{"formula": "Na2SiTeO6", "sg": "No. 146", "xc": "HSE06", "calculated band gap [eV]": 5.40}
{"formula": "ZrSnO4", "sg": "Cmmm", "xc": "G0W0 with spin-orbit coupling", "calculated band gap [eV]": 4.45}
{"formula": "K2NaGaAs2", "sg": "No. 72", "xc": "r²SCAN+rVV10", "calculated band gap [eV]": 1.44}
{"formula": "PrZnSbO", "sg": "No. 129", "xc": "HSE06", "remark": "4f levels left out", "calculated band gap [eV]": 0.75}
{"formula": "Sc3SbO6", "sg": "No. 148", "xc": "HSE06", "calculated band gap [eV]": 2.87}
{"formula": "Zn8SbP7Se8S16", "sg": "No. 8", "xc": "G0W0 with spin-orbit coupling", "calculated band gap [eV]": 2.38}
{"formula": "MgHgS2", "sg": "P-4m2", "xc": "DD-RSH-CAM with spin-orbit coupling", "calculated band gap [eV]": 2.63}
{"formula": "Ag2HfSe2S", "sg": "Cmc21", "xc": "HSE06", "calculated band gap [eV]": 1.83}
{"formula": "CaTe2O5", "sg": "P21/c", "xc": "HSE06", "calculated band gap [eV]": 4.61}
{"formula": "BaTeO3", "sg": "P21/m", "measured": "band gap = 3.7 eV (powder, diffuse reflectance)", "xc": "HSE06+D3", "calculated band gap [eV]": 3.78}
{"formula": "Ag2CdGeTe3Se", "sg": "No. 8", "xc": "HSE06", "calculated band gap [eV]": 0.61}
{"formula": "BiGaO3", "sg": "No. 54", "xc": "G0W0 with spin-orbit coupling", "calculated band gap [eV]": 3.30}
{"formula": "Li3YS3", "sg": "No. 148", "xc": "HSE06", "calculated band gap [eV]": 3.96}
{"formula": "La3AsO6", "sg": "No. 36", "xc": "HSE06", "calculated band gap [eV]": 4.42}
{"formula": "HgS", "sg": "No. 186", "measured": "HgS (cinnabar (alpha), P3121): band gap = 2.1 eV (direct)", "xc": "HSE06", "calculated band gap [eV]": 0.40}
{"formula": "Lu3SbO7", "sg": "No. 63", "xc": "HSEsol", "calculated band gap [eV]": 4.75}
{"formula": "cubic perovskite SrZrO3", "xc": "DD-RSH-CAM with spin-orbit coupling", "calculated band gap [eV]": 6.14}
{"formula": "ordered ZnSn0.5Si0.5P2", "sg": "No. 82", "xc": "HSE06", "calculated band gap [eV]": 2.03}
{"formula": "Cs2FeO4", "sg": "No. 62", "xc": "r2SCAN", "calculated band gap [eV]": 1.89}
{"formula": "PtAl16Ti7O40", "sg": "No. 42", "xc": "r2SCAN", "calculated band gap [eV]": 2.17}
{"formula": "Co3Pb5Si", "sg": "No. 12", "xc": "r2SCAN", "calculated band gap [eV]": 0.00}
{"formula": "BiSb3Te6", "sg": "No. 160", "measured": "BiSb3Te6 (alloy, R-3m): band gap = 0.17 eV (FTIR absorption edge)", "xc": "HSE06 with spin-orbit coupling", "calculated band gap [eV]": 0.13}
{"formula": "Nd2NiMnO6", "sg": "P21/c", "xc": "r²SCAN+U", "remark": "4f levels left out", "calculated band gap [eV]": 1.94}
{"formula": "Zr5Sb3", "sg": "P63/mcm", "measured": "band gap = 0 eV (metallic, no gap)", "xc": "r2SCAN", "calculated band gap [eV]": 0.00}